tetragonal K2SnCl6
functional: r2SCAN+rVV10
V/N: 26.8 Å³/atom
measured: volume = 27.61 Å³/atom (diffraction)